ordered Sb2S1.5Te1.5 (C2/m, No. 12) by DFT (LDA) (remark: doubtful: it includes the strain energy of another functional's geometry) => ΔE_f -0.2 eV atom⁻¹
ScInN2 (P-4m2) by PET-OMat-S+D3(BJ) (machine-learned potential) => softest optical mode frequency at q = 0 (negative if unstable) 155.0 cm⁻¹
LaYFe2O6 (Pmc21) by PBE+U => net magnetization 0.0 μ_B/atom
AgLaOSe (I4_1md, No. 109), pressurized to 6 GPa by DFT (PBEsol) => cell parameter a 4.581 Å, c 13.94 Å, ρ 7.760 g/cm^3, mean distance to the closest neighbouring atom 2.343 Å, shortest La–neighbor distance in the first coordination shell 2.309 Å, distance from lanthanum to the furthest atom in its first coordination sphere 2.309 Å
Sc2MgGeO6 (P2_1/c, No. 14) by DFT (PBEsol) => conduction-band effective mass 1.56 m_0
In5CuSe8 (P-42m, No. 111), (001) biaxial strain, ε = +2% by PET-OMAD-S (machine-learned potential) => atomic volume 28 Å3/atom
ordered Hf0.5Zr0.5N (P4/mmm, No. 123), (001) biaxial strain, ε = -2% by PET-MAD-S 1.6 (machine-learned potential) => atomic volume 11 Å3/atom
Pb4ReMnSr2 (I-4m2, No. 119) by DFT (PBE) => ΔE_f 0.2 eV atom⁻¹
PbTiCa2O6 (Fm-3m, No. 225) by SevenNet-0 (machine-learned potential) => atomic volume 13 Å3/atom
Bi4ZnMgO12 (Pm, No. 6), (001) biaxial strain, ε = -0.8% by DFT (PBE) (remark: doubtful: the gap is so narrow that the bands may be crossed or inverted) => calculated lowest direct bandgap 0.077 eV
Ga2TeSe (P-3m1) by optB88-vdW (remark: doubtful: the gap is so narrow that the bands may be inverted) => hole conductivity effective mass (directional harmonic mean) 0.109 m_0
SnGeTi2O8 (P3, No. 143) by GLLB-SC (remark: doubtful) => conduction-band effective mass 3.81 m_0
cubic Heusler Mn3Ge (Fm-3m) by DFT (PBEsol) (remark: doubtful) => ρ 8.647 g/cm^3, mean distance to the closest neighbouring atom 2.456 Å, cell parameter a 5.671 Å, shortest Mn nearest-neighbor distance 2.456 Å
cubic zinc sulfide by DFT (r2SCAN) => ρ 4.141 g/cm^3, mean distance to the closest neighbouring atom 2.333 Å, cell parameter a 5.387 Å, shortest Zn nearest-neighbor distance 2.333 Å [expt.: density 4.09 g/cm³ (β, 300 K), a = 5.436 Å (β (zincblende))]
SiCO4 (Cmmm, No. 65) by PBEsol+D3(BJ)-ATM => softest optical mode frequency at q = 0 (negative if unstable) -669.0 cm⁻¹
B2Al2Sb3As (R3m, No. 160) by PBE+D3 => density of states N(E) averaged over approximately E_F ± 0.2 eV 0.088 states/eV per atom
NbTaS5 (I4mm, No. 107) by DFT (r2SCAN) => atomic volume 34 Å3/atom
MoTiSe4 (P-3m1, No. 164) by rev-vdW-DF2 => ρ 6.017 g/cm^3, mean distance to the closest neighbouring atom 2.552 Å, cell parameter a 3.383 Å, c 25.60 Å, mean distance d_avg of the 6 nearest atoms from the Ti site 2.551 Å
Bi2S3 (bismuth sulfide), 2D sheet, uniaxial strain of +3% parallel to the shortest primitive vector by DFT (LDA) => electron affinity (EA) 5.7 eV
MgZn2S3 (P3m1) by DFT (PBEsol) => calculated lowest direct bandgap 2.254 eV
CsCl-type FeCo by DFT (PBEsol) => ΔE_f 0.0 eV atom⁻¹
Al4P2AsSb (Pmm2, No. 25) by SevenNet-l3i5 (machine-learned potential) => Voigt–Reuss–Hill shear modulus 31.46 GPa, polycrystalline Young's modulus (Hill) 81.43 GPa, Poisson's ratio (Hill) 0.294, empirically estimated Vickers hardness 4.751 GPa, longitudinal wave speed c_L in a polycrystal 5.791 km s⁻¹, polycrystalline transverse sound velocity 3.128 km s⁻¹
LaLuAl2O6 (I-42m) by PBE+D3(BJ) => hole conductivity effective mass (directional harmonic mean) 1.108 m_0
Heusler LiPd2Ge (Fm-3m) by AM05 => single-crystal elastic constant C44 78.07 GPa, Poisson's ratio (Hill) 0.394
Cs2TeBr3I3 (R3m, No. 160) by SevenNet-l3i5 (machine-learned potential) => atomic volume 46 Å3/atom
Co3Ir3MoTi (P-4m2, No. 115) by DFT (LDA) => density of states N(E) averaged over approximately E_F ± 0.2 eV 0.719 states/eV per atom
BiSbI6, sheet, -1% uniaxial strain along a shortest lattice vector by DFT (LDA) => ionization potential (IP) 6.1 eV
rutile NbO2 (P42/mnm) by DFT (r2SCAN) => density of states N(E) averaged over approximately E_F ± 0.2 eV 0.455 states/eV per atom, ΔE relative to C2/m 3.83 meV/atom
CsLiCrO4 (cesium lithium chromate) (F-43m, No. 216) by AM05 => Voigt–Reuss–Hill shear modulus 7.43 GPa, polycrystalline Young's modulus (Hill) 20.83 GPa, single-crystal elastic constant C11 38.46 GPa, single-crystal elastic constant C12 33.46 GPa, single-crystal elastic constant C44 14.82 GPa
cubic ceria, under uniaxial strain of -2% in the [110] direction by PET-OMat-S (machine-learned potential) => atomic volume 14 Å3/atom [expt.: unstrained CeO2 (Fm-3m): volume 13.19 Å³/atom (295 K, diffraction)]
CuSnO3 (copper stannate) (R32, No. 155) by HSEsol => calculated E_g 0.0 eV
Mn2Na2PAs (P4mm, No. 99) by DFT (PBEsol) => highest spin moment of any atom 3.269 μB